Calculations on tetragonal Co4W2Cs3As6 [I4/mmm] with r2SCAN yield a max. atomic moment of 0.63 μ_B, a saturation magnetization of 0.00 T, an absolute DOS spin polarization at EF of 0.0 % and a ferromagnetic stabilization energy relative to the lowest competing magnetic order of -5 meV per magnetic atom.
With r2SCAN, we obtain for rhombohedral RuLiGe [R-3m] (remark: the magnetic order is undecided) a max. atomic moment of 0.20 μ_B, a saturation magnetization of 0.00 T, an absolute DOS spin polarization at EF of 0.0 % and a ferromagnetic stabilization energy relative to the lowest competing magnetic order of -1.7 meV per magnetic atom.
With PBE, we obtain for NaCl-type CeTe a max. atomic moment of 1.01 μ_B, a saturation magnetization of 0.00 T, an absolute DOS spin polarization at EF of 0.0 % and a ferromagnetic stabilization energy relative to the lowest competing magnetic order of -17 meV per magnetic atom. Measurements on CeTe (Fm-3m) find an ordered moment of 0.3 μB (for Ce, at a low temperature).
With r2SCAN, we obtain for hexagonal Pd6Y3Gd7 [P-62m] a max. atomic moment of 7.22 μ_B, a saturation magnetization of 0.00 T, an absolute DOS spin polarization at EF of 0.0 % and a ferromagnetic stabilization energy relative to the lowest competing magnetic order of -7 meV per magnetic atom.